C24H14N2 (space group P2_1)
functional: r2SCAN+rVV10 shifted to the HSE06 gap
direct absorption edge (α = 1 μm⁻¹): 3.06 eV
computed absorption onset energy minus bandgap: 0.10 eV
direct absorption edge (α = 10 μm⁻¹): 3.07 eV
α at 589 nm (direct transitions only): 0.00 per μm
η_max of an ideal 0.5 μm thick solar cell (direct transitions only): 3.7 %

Ti3InGa2 (space group P4/mmm)
functional: r²SCAN
average Bader charge of Ti: 0.92 e
average Bader charge of In: -0.77 e
average Bader charge of Ga: -1.00 e

La6GaSn (space group P4/mmm)
functional: r²SCAN
remark: metallic, and in good metals electrons carry most of the heat
Pugh's ratio B/G: 1.81
longitudinal elastic wave velocity (vl): 3.27 km s⁻¹
shear-wave speed cs: 1.84 km s⁻¹
average acoustic velocity: 2.05 km s⁻¹
ΘD: 194 K
κ_min: 0.39 W/(m·K)

CaPdAl11 (space group C2/m)
functional: r²SCAN
interband contribution to ε2 at 0.5 eV: 177
interband contribution to ε2 at 0.75 eV: 105
interband contribution to ε2 at 1 eV: 72
interband contribution to ε2 at 1.25 eV: 57
interband contribution to ε2 at 1.5 eV: 44
interband contribution to ε2 at 2 eV: 29

C10H12ClNO2 (space group P-1)
functional: r2SCAN+rVV10 shifted to the HSE06 gap
n(0): 1.72
high-frequency dielectric constant: 2.97
refractive index at 589 nm: 1.76
double refraction at long wavelengths: 0.357
optical birefringence at 589 nm: 0.405
Abbe number (νd): 24

AgCuVO4 (space group I-4)
functional: r2SCAN+U
Néel point: 57 K
mean-field transition temperature TMF: 73 K
Curie–Weiss θ: -59 K
bandwidth of spin-wave excitations: 43 meV
largest spin-wave velocity: 16 km s⁻¹
experiment: AgCuVO4 (Pnma): Néel temperature = 2.5 K (for Cu, roughly, of the Cu moments, by heat capacity, on a polycrystal)

LaAgZn2Al (space group Imm2)
functional: r²SCAN
unscreened Drude plasma energy: 5.00 eV
smallest eigenvalue of the unscreened plasma frequency tensor: 4.77 eV
energy of the lowest plasmon mode: 11.98 eV
plasmonic quality factor −ε1/ε2 at 633 nm: 0.31
solar absorptivity of the opaque material: 36 %
daylight transmission at 10 nm thickness: 30 %

MgGa4S7 (space group Pmn2_1)
functional: r²SCAN
conduction-band effective mass: 0.32 mₑ